Within MS2, K₂SeSnTe [#11] (remark: doubtful) is found to have a strong-absorption edge at α = 10 × 10⁴ cm⁻¹ of 1.443 eV and a reflectance (589 nm) of 18.80 %.

GeSe₂Sn [#166] was studied in PET-OMAD-S (machine-learned potential), where its formation energy from the elements equals -0.33 eV/atom.

Within DFT-LDA, CuAl2-type BCr₂ (at 4.5 GPa) is found to have a DOS within ~0.2 eV of E_F of 0.841 states/eV per atom.

SbU [#194] (started as wurtzite) was studied in r2SCAN meta-GGA (remark: doubtful), where its lowest ω_opt(Γ) (< 0 if imaginary) equals 43.09 cm⁻¹.

C₈H₁₀N₂O₃ [#9] (at 8 GPa) was studied in DD-r2SCANH, where its computed bandgap energy equals 4.19 eV.

CsTaBr6 [C2/m] was studied in PET-OMat-S (machine-learned potential), where its mean atomic volume equals 43.2 Å^3/atom.

Within SevenNet-0 (machine-learned potential), AuGdOSe [#129] is found to have a formation energy from the elements of -1.80 eV/atom.

IrLiSiTi [#216] was studied in MACE-MPA-0 (machine-learned potential), where its polycrystalline longitudinal sound velocity equals 6.175 km s⁻¹, its isotropic aggregate V_S equals 3.203 km s⁻¹ and its Debye temperature derived from elastic moduli equals 447.5 K.

CoFe₃Pt₂ [#10] (-2.4% biaxial strain in the (010) plane) was studied in PET-OMat-S (machine-learned potential), where its mean atomic volume equals 12.9 Å^3/atom.

MgN₂Sn [#166] was studied in DFT-LDA, where its CBM effective mass equals 0.18 m0.

MoNbS₆W [#156] (+3% uniaxial strain along [11-20], other dimensions held) was studied in rVV10, where its computed bandgap energy equals 0.00 eV.

Al₂Cu₅ [#139] (at 2.5 GPa) was studied in SevenNet-l3i5 (machine-learned potential), where its mean atomic volume equals 12.3 Å^3/atom.

Ag₈Li [#164] (-2.25% uniaxial strain along [0001]) was studied in LAK, where its DOS within ~0.2 eV of E_F equals 0.262 states/eV per atom.

Within MACE-MPA-0 (machine-learned potential), Ba2FePtN [P4/mmm] (at 4 GPa) is found to have a mean atomic volume of 22.1 Å^3/atom.

Within r2SCAN meta-GGA, Mo₈Nb₂Ta [#12] (+2% biaxial strain in the (001) plane, other dimensions held) is found to have a computed bandgap energy of 0.00 eV.

Within LAK, Zr2Al3 [Fdd2] is found to have a mean atomic volume of 19.0 Å^3/atom.

SrPbO3 [Pm-3m] was studied in DFT (PBEsol) (remark: without LO-TO splitting), where its highest phonon wavenumber at q = 0 (without LO–TO splitting) equals 624 cm⁻¹.

CrGaNi₂ [#123] was studied in HSE06 hybrid DFT (remark: doubtful: it includes the strain energy of another functional's geometry), where its formation energy from the elements equals -0.22 eV/atom.

O₈Se₂SrTl₂ [#166] was studied in HSE06 hybrid DFT, where its computed bandgap energy equals 5.52 eV.

Within WC, InRuNi2C [P4/mmm] (remark: doubtful: it includes the strain energy of another functional's geometry) is found to have a formation energy from the elements of -0.05 eV/atom.

Within r2SCAN meta-GGA, BiCuIn₈Ni₂ [#89] is found to have a mean atomic volume of 21.6 Å^3/atom.

Within DFT (PBEsol), S₅TeZn₆ [#146] is found to have a formation energy from the elements of -0.71 eV/atom.

Au₂LaSi₂ [#129] was studied in r2SCAN meta-GGA, where its mean atomic volume equals 19.7 Å^3/atom. In experiments on Au2LaSi2 (I4/mmm), the volume is 19.15 Å³/atom (diffraction).

Within PBEsol+DMFT, Mn4Fe2GaGe [Pmmm] is found to have a max. long-lived d moment (PM state) of 2.124 μ_B and a maximum short-time (τ = 0) d-shell moment of 2.752 μ_B.